Crystal & Symmetry & Case & measured & Method & Remark & Electron effective mass [m₀] \\
\hline
sphalerite-type CdSe & - & +0.75% uniaxial strain along [111] & CdSe (F-43m): electron mass = 0.119 m_e (film, doped, 10.5 nm, 4.2 K, cyclotron resonance) & GLLB-SC & - & 0.09 \\
K4AuI2Cl & P-1 & - & - & DFT-PBEsol & - & 0.61 \\
MgP$_{2}$O$_{6}$ & No. 162 & - & - & DFT-PBEsol & - & 0.45 \\
Li$_{2}$RbBrCl$_{2}$ & #71 & - & - & DFT (LDA) & - & 0.38 \\
monoclinic benzene (C$_{6}$H$_{6}$) & No. 14 & +1.5% biaxial strain in the (001) plane & - & mTASK & - & 2.19 \\
SrLa$_{2}$RuO$_{6}$ & No. 148 & - & - & LAK & doubtful & 2.77 \\
monoclinic ZrO$_{2}$ & - & - & - & mBJ & doubtful & 1.80 \\
C$_{8}$H$_{6}$N$_{2}$O$_{2}$S$_{4}$ & No. 2 & at 1.5 GPa & - & r2SCAN-L & - & 0.92 \\
β-MgMoO$_{4}$ & - & +4.5% uniaxial strain along [100] & - & DFT-PBEsol & - & 3.02 \\
MgAl$_{2}$O$_{4}$ spinel & - & -1% biaxial strain in the (110) plane & - & DFT-r2SCAN & - & 0.40 \\
LaSrO$_{2}$Br & No. 107 & - & - & TASK & doubtful & 0.77 \\
Ag2ZnSnSe2Te2 & C2 & - & - & mBJ & - & 0.11 \\
Cd$_{2}$Zr$_{3}$O$_{8}$ & No. 12 & - & - & DFT-PBEsol & - & 0.47 \\
Cs2SnPbSe6 & P1 & +1% biaxial strain in the (001) plane & - & DFT-PBEsol & - & 0.48 \\
LuAgMo$_{2}$O$_{8}$ & No. 164 & - & - & DFT-r2SCAN & doubtful & 2.23 \\
HfSiO4 & Cmmm & +2.4% biaxial strain in the (010) plane & - & mBJ & - & 0.55 \\
BaLaS$_{2}$F & No. 129 & - & - & DFT-r2SCAN & - & 0.50 \\
CSe$_{2}$ & No. 136 & at 3 GPa & - & r2SCAN+D3(BJ) & doubtful & 0.65 \\
CuK$_{4}$RbAs$_{2}$ & #166 & - & - & DFT-HSE06 & - & 0.21 \\
N & No. 136 & at 1 GPa & - & MVS & - & 1.15 \\
C$_{4}$H$_{6}$N$_{2}$O$_{4}$ & No. 2 & at 3 GPa & - & TASK & doubtful & 3.80 \\
hexagonal La$_{2}$O$_{3}$ & No. 164 & - & - & TASK & doubtful & 1.52 \\
ordered NaIn$_{0.5}$Al$_{0.5}$S$_{2}$ & No. 82 & - & - & DFT-r2SCAN & - & 0.34 \\
C$_{5}$H$_{5}$NSe$_{3}$ & No. 2 & - & - & HLE17 & - & 1.18 \\